Calculated properties

| crystal | space group | case | method | remark | highest-frequency Γ mode without LO–TO splitting [1/cm] | measured |
|---|---|---|---|---|---|---|
| Sr$_{4}$SbTe$_{2}$Cl | No. 139 | - | SevenNet-0+D3(BJ) (machine-learned potential) | without LO-TO splitting | 134 | - |
| Ta3Nb2Ag | P4/mmm | - | SevenNet-l3i5 (machine-learned potential) | doubtful: it relaxed to a cell whose proportions differ from the given one's by over 8%; without LO-TO splitting | 195 | - |
| V$_{3}$MoSi$_{2}$ | No. 65 | on the lattice of Ti3MoSi2 | PBEsol | without LO-TO splitting | 319 | - |
| AlCoIrNi | No. 47 | - | SevenNet-0 (machine-learned potential) | doubtful: it relaxed to a cell whose proportions differ from the given one's by over 8%; without LO-TO splitting | 285 | - |
| SiH$_{3}$I | No. 31 | - | CHGNet 0.3.0+D3(BJ) (machine-learned potential) | without LO-TO splitting | 2404 | - |
| BaAg$_{2}$SnS$_{4}$ | No. 23 | - | HSE06 | without LO-TO splitting | 355 | - |
| InB$_{3}$Sb$_{2}$As$_{2}$ | No. 38 | -4.5% biaxial strain in the (001) plane | HSE06 | without LO-TO splitting | 657 | - |
| BaZrF6 | Cmme | - | r2SCAN | without LO-TO splitting | 555 | - |
| CaAlF$_{6}$ | No. 225 | +0.75% uniaxial strain along [111] | PET-MAD-S 1.6 (machine-learned potential) | without LO-TO splitting | 602 | - |
| Y3PdZn2 | P4/mmm | - | HISS | without LO-TO splitting | 171 | - |
| rutile PbO$_{2}$ | - | - | PET-OMat-S (machine-learned potential) | without LO-TO splitting | 571 | highest zone-centre phonon 653 cm⁻¹ (Raman) |
| BI$_{3}$ | No. 176 | at 4 GPa | r2SCAN+D3(BJ) | without LO-TO splitting | 707 | - |
| Cd$_{2}$Zn$_{3}$S$_{2}$Te$_{3}$ | No. 160 | at 1 GPa | PBEsol | without LO-TO splitting | 318 | - |
| TaAgZnIn | No. 99 | - | PBEsol | without LO-TO splitting | 202 | - |
| Li$_{2}$CaPbBr$_{6}$ | No. 146 | - | LC-ωPBE+SOC | without LO-TO splitting | 246 | - |
| Zr$_{2}$WSi$_{6}$ | No. 21 | - | HSE06 | without LO-TO splitting | 414 | - |
| Sr$_{3}$Al$_{2}$As$_{4}$ | No. 15 | +1.5% biaxial strain in the (100) plane | PBEsol | without LO-TO splitting | 337 | - |
| Ti$_{3}$Rh | No. 221 | - | HSE06 | without LO-TO splitting | 313 | - |
| CdHgZn$_{2}$S$_{4}$ | No. 121 | - | PBEsol | without LO-TO splitting | 313 | - |
| CoIr$_{3}$Sb$_{4}$Te$_{4}$ | No. 146 | -2.4% biaxial strain in the (0001) plane | r2SCAN | without LO-TO splitting | 248 | - |
| Ba$_{2}$Sr$_{2}$As$_{2}$O | No. 139 | - | PBEsol | without LO-TO splitting | 317 | - |
| Cu$_{2}$MgIn$_{2}$Se$_{5}$ | No. 8 | - | PBEsol | without LO-TO splitting | 300 | - |
| W2MoGeC4 | P3m1 | - | PET-OMat-S (machine-learned potential) | without LO-TO splitting | 698 | - |
| PdV | No. 221 | - | vdW-DF2 | without LO-TO splitting | 142 | - |
| HfZrZn$_{2}$ | No. 123 | - | HISS | without LO-TO splitting | 196 | - |
| tetradymite Bi$_{2}$Te$_{2}$S | - | +1.2% shear strain between [11-20] and [0001] | r2SCAN+rVV10 | without LO-TO splitting | 203 | - |
| Ru3Ni2 | Cmmm | - | PET-OMat-S (machine-learned potential) | without LO-TO splitting | 322 | - |
| NaScOsH$_{6}$ | No. 216 | - | PET-MAD-S 1.6 (machine-learned potential) | without LO-TO splitting | 2074 | - |
| Sn$_{3}$Pb$_{3}$Si$_{2}$ | No. 156 | - | PET-OMat-S (machine-learned potential) | without LO-TO splitting | 389 | - |
| Ba2AuN | R-3m | - | PBEsol | without LO-TO splitting | 338 | - |
| PtSi$_{4}$C$_{4}$Sn | No. 156 | +1.5% biaxial strain in the (11-20) plane, other dimensions held | PET-OMat-S (machine-learned potential) | without LO-TO splitting | 839 | - |
| RbMg$_{4}$Sb$_{3}$ | No. 166 | - | r2SCAN | without LO-TO splitting | 309 | - |